Calculated properties

- (111)-oriented AuCu3-type LaPd3 surface, 7.2 Å film: DFT-r2SCAN density of states N(E) averaged over approximately EF ± 0.2 eV 0.439 states/eV per atom
- BiSbSe3 [R3m], sheet, 3 layers: PBE+D3(BJ) energy of cleavage 0.43 J/m2
- rock-salt TiC [Fm-3m], W substituting for Ti, 1 in 16: DFT-r2SCAN substitution energy 1.15 eV
- SiGeO4 [P2_1/c, No. 14]: MACE-MPA-0+D3(BJ) (machine-learned potential) enthalpy of formation -2.13 eV per atom
- (010)-oriented CoPtGeSi surface [Pmc2_1, No. 26], 18.1 Å film: optB88-vdW (remark: doubtful: it includes the strain energy of another functional's geometry) γ_surf 1.87 J/m2
- Zr3CN [R3c]: DFT-PBE density of states N(E) averaged over approximately EF ± 0.4 eV 0.613 states/eV per atom
- (11-20)-oriented TlAlPAs surface [P3m1, No. 156], 8.2 Å film: optB88-vdW (remark: doubtful: it includes the strain energy of another functional's geometry) γ_surf 0.58 J/m2
- InAl3O6 [R3, No. 146], neutral V_O (3-fold site), 40-atom cell, from the pure elements: DFT-PBEsol (remark: doubtful: it includes the strain energy of another functional's geometry) formation energy E_f 6.22 eV
- copper tungsten sulfide [P-42m, No. 111], two-dimensional (2D) nanosheet, 1 layer: DFT-HSE06 E_vac − E_CBM 3.91 eV
- TaN [P-62m], (10-10) surface, 16.6 Å film: DFT-PBE density of states N(E) averaged over approximately EF ± 0.2 eV 0.243 states/eV per atom
- GaAlN2 [R-3m], neutral N interstitial, 32-atom cell: DFT-r2SCAN total magnetization of the cell 1 μB, maximum atom-resolved spin moment 0.199 μB
- TiGe2O6 [C2], (001) surface, 17.6 Å film: DFT-PBE E_vac − E_CBM 4.22 eV
- TiVO4 [Cmmm, No. 65], Ga_Ti, 1 in 4: DFT-PBE (remark: doubtful) density of states N(E) averaged over approximately EF ± 0.4 eV 0.384 states/eV per atom, electron spin polarization in an energy window around EF 88.32 %
- (100)-oriented CuMnAs surface [P4/nmm, No. 129], 7.1 Å film: MACE-MPA-0 (machine-learned potential) (remark: not the ground state) γ_surf 0.81 J/m2
- CsCl-type CsI [Pm-3m], (110) surface, 9.6 Å film: RPBE+D3(BJ) ionisation energy 4.82 eV [experiment: CsI (Pm-3m): ionisation energy = 6.45 eV (photoelectric threshold)]
- In2Ga3N5 [R3m, No. 160]: DFT-PBE calculated largest energy gap near the Fermi level 0.228 eV, calculated occupied-unoccupied gap 0.228 eV [experiment: In2Ga3N5 (alloy, P63mc): band gap = 2.05 eV (film, optical transmission)]
- (110)-oriented Heusler Ni2MnSn surface [Fm-3m, No. 225], 6.4 Å film: DFT (LDA) calculated bandgap 0.00 eV
- NbW2MoSe8 [Pmm2, No. 25], neutral Se_W (site 1 of 2), 24-atom cell, from the pure elements: DFT-PBE (remark: doubtful: it includes the strain energy of another functional's geometry) formation energy E_f 4.62 eV
- ZrTiO4 [Pmma], (100) surface, 7.8 Å film: DFT-PBEsol calculated bandgap 2.40 eV [experiment: bulk ZrTiO4 (alloy, Pbcn): band gap = 3.65 eV (diffuse reflectance at room temperature)]
- Si7C [P-43m]: PET-OMat-S (machine-learned potential) V/N 17.5 Å3/atom
- (100)-oriented FeB-type hafnium monosilicide surface [Pnma, No. 62], 13.7 Å film: DFT-r2SCAN average nearest-neighbor distance ⟨dNN⟩ 2.553 Å, film thickness (nucleus to nucleus) 12.07 Å, minimum distance between any two atoms 2.422 Å
- In5GaAs5P [Pm, No. 6]: DFT (LDA) V/N 26.1 Å3/atom
- FeNi3O4 [Pm-3m]: PET-OMat-S (machine-learned potential) (remark: not the ground state) V/N 9.7 Å3/atom
- (100)-oriented NiIrSi2 surface [Pmn2_1, No. 31], 6.9 Å film: DFT-PBEsol γ_surf 2.31 J/m2
- Na3AgS2 [Ibam, No. 72], neutral Ag_Na (site 1 of 2), 24-atom cell, from the pure elements: PBE+D3(BJ) (remark: doubtful: it includes the strain energy of another functional's geometry) formation energy E_f 1.95 eV
- tetragonal lanthanum oxide chloride [P4/nmm, No. 129], S_Cl, 1 in 16: DFT-r2SCAN unit-cell edge length a 4.116 Å, c-axis lattice parameter 6.973 Å, doped-site bond distance d_avg, averaged over the 18 nearest neighbours 3.482 Å, atomic volume change ΔΩ/Ω0 0.218 %
- Sr2MgB2O6 [C2/m], (100) surface, 11.8 Å film: PBE0@PBE calculated minimum direct energy gap 5.583 eV [experiment: bulk Sr2MgB2O6 (C2/m): optical gap = 7.21 eV (single crystal, UV cut-off edge in transmission)]
- (11-20)-oriented InGaAsSb surface [R3m, No. 160], 8.5 Å film: DFT (LDA) average nearest-neighbor distance ⟨dNN⟩ 2.541 Å, film thickness (nucleus to nucleus) 7.571 Å, minimum distance between any two atoms 2.450 Å
- NaCl-type baria, neutral V_Ba, 32-atom cell: PBE+D4 total magnetization of the cell 1.974 μB, maximum atom-resolved spin moment 0.208 μB
- (100)-oriented Ga2PAs surface [C2/m, No. 12], 6.6 Å film: HSE06@PBE E_vac − E_CBM 3.64 eV
- 4H-stannic sulfide: HSE06@PBE calculated minimum direct energy gap 2.210 eV [experiment: SnS2 (CdI2 type (C6), P-3m1): smallest direct gap = 2.88 eV (direct transition, optical absorption)]
- Sn3Ge3Si4 [Cm, No. 8], neutral V_Sn (next to 3 Ge and 1 Si), 30-atom cell, from the pure elements: MACE-MPA-0 (machine-learned potential) formation energy E_f 1.30 eV